DFT results

Calculations on Hg2AsBr (Pmma) with r2SCAN+D4 yield a net magnetic moment of 0.00 μB/atom. Calculations on Mg3In2As4 (P-42m) with rev-vdW-DF2 yield a formation energy of -0.35 eV/atom. With r2SCAN+rVV10, we obtain for HgGaBSe₄ (I-4, No. 82) a lowest optical vibration at Γ of 51 cm⁻¹ and a highest vibration at Γ, with the longitudinal shift of 586 cm⁻¹. With anisotropic Eliashberg theory in PBEsol, we obtain for Ba₃Au₂ (P4/mbm, No. 127) a superconducting temperature by anisotropic Eliashberg theory of 0.0 K. With r²SCAN, we obtain for KZn₄SnAs₂ (R-3m, No. 166) a calculated band gap of 0.00 eV. Calculations on InAlSe₃ (R3m, No. 160) with r²SCAN yield a formation energy of -0.83 eV/atom. Calculations on Pb₂TiSnO₆ (I4mm, No. 107) with r²SCAN yield a density of 8.64 g/cm³, an energy above competing phases of 48 meV/atom and a cohesive energy of 5.11 eV/atom. Calculations on RuAsP (P2₁/c, No. 14) with r2SCAN+rVV10 yield a density of 7.36 g/cm³, an energy above competing phases of 11 meV/atom and a cohesive energy of 5.01 eV/atom. In the lab, RuAsP (loellingite, Pnnm) shows a density of 7.41 g/cm³ (298 K). With r²SCAN, we obtain for Ti₃B₂C₂ (R-3m, No. 166) a resistivity at 300 K of a square wire 8 nm wide in r2SCAN of 39.4 μΩ cm. With GW (G0W0 from r2SCAN), we obtain for NaSCN (sodium sulfocyanate) (R3m, No. 160) a calculated band gap of 6.84 eV. With r2SCAN+rVV10, we obtain for LiGaH4 (I-42m) a calculated band gap of 3.85 eV. Calculations on LiCaGe2 (Pnma) with PBEsol yield a volume of 20.4 Å³/atom. When LiCaGe2 (Pnma) is measured, the volume is 21.35 Å³/atom (diffraction). With r²SCAN, we obtain for NaLaO₂ (sodium lanthanum oxide) (R-3m, No. 166) a density of 5.00 g/cm³ and a cohesive energy of 5.51 eV/atom. With r2SCAN+rVV10, we obtain for ScMgH₄ (P4/mmm, No. 123) a formation energy of -0.47 eV/atom. With r2SCAN+rVV10, we obtain for Lu₂NCl₂ (P-3m1, No. 164) a volume of 18.8 Å³/atom. With PBE, we obtain for InZrN₂ (R-3m, No. 166) a density of 7.07 g/cm³, an energy above competing phases of 372 meV/atom, a cohesive energy of 5.29 eV/atom and a states at Fermi level of 0.43 per eV per atom. Calculations on NaScSi₂O₆ pyroxene with r²SCAN yield a static dielectric constant of 8.1. With r²SCAN, we obtain for Pt₅Al₂B (I-42m, No. 121) a spin polarisation of the current, negative for the minority spin of 0.0 %, a lowest plasma frequency of any direction of 3.69 eV, a highest plasma frequency of any direction of 3.70 eV, a resistivity times mean free path of 16.4 10⁻¹⁶ Ω m², a resistivity times mean free path, along the best axis of 16.0 10⁻¹⁶ Ω m² and a resistivity times mean free path, along the worst axis of 17.2 10⁻¹⁶ Ω m². Calculations on K2CaBeF6 (Fm-3m) with r²SCAN yield a net magnetic moment of 0.00 μB/atom. With HSE06, we obtain for BeIn₂Te₄ (I-42m, No. 121) a calculated least direct gap of 1.54 eV. Calculations on MoP (P63/mmc) with r²SCAN yield a density of 7.29 g/cm³, a cohesive energy of 5.16 eV/atom and a states at Fermi level of 0.43 per eV per atom. In the lab, MoP (P-6m2) shows a density of 7.271 g/cm³ (X-ray). Calculations on Pb₂BiCl (P6₃/mmc, No. 194) with r2SCAN+rVV10 yield a volume of 32.3 Å³/atom. Calculations on LaNbO₄ (lanthanum orthoniobate) (P2₁/c, No. 14) with HSE06 yield a calculated band gap of 4.79 eV. Measurements on LaNbO4 (monoclinic fergusonite, C2/c) find a band gap of 4.35 eV (powder, UV-vis diffuse reflectance). With PBEsol, we obtain for ErSc₃O₆ (Pcca, No. 54) a density of 5.37 g/cm³. With r²SCAN, we obtain for Cs₄Na₃Ac₇O₁₄ (P3m1, No. 156) a calculated band gap of 1.21 eV. Calculations on InSnTeI (Pmn2₁, No. 31) with HSE06 yield a calculated least direct gap of 1.48 eV. Calculations on SrPtP (P-6m2, No. 187) with PBEsol yield a phonon-limited resistivity at 300 K of 27.9 μΩ cm. Calculations on NiCuSn₂ (P6₃/mmc, No. 194) with r²SCAN yield a formation energy of -0.09 eV/atom. Calculations on Mg₂In₂Te₅ (P-3m1, No. 164) with GW (G0W0 from r2SCAN) yield a calculated band gap of 1.34 eV. With HSE06, we obtain for LaPaO4 (P4/mmm) a calculated least direct gap of 4.08 eV and a calculated band gap with spin-orbit coupling of 3.85 eV. With r²SCAN, we obtain for thorite (thorium(IV) silicate) a Debye mean of the sound speeds of 3.27 km/s, a highest sound speed in any direction of 7.77 km/s, a lowest sound speed in any direction of 1.50 km/s, an acoustic impedance of a polycrystal of 41.4 MRayl and a least lattice thermal conductivity at 300 K by Cahill's model of 1.03 W/(m K). Calculations on CaPtSi (F-43m) with r²SCAN yield a density of 6.90 g/cm³, an energy above competing phases of 542 meV/atom, a cohesive energy of 4.67 eV/atom and a states at Fermi level of 0.80 per eV per atom.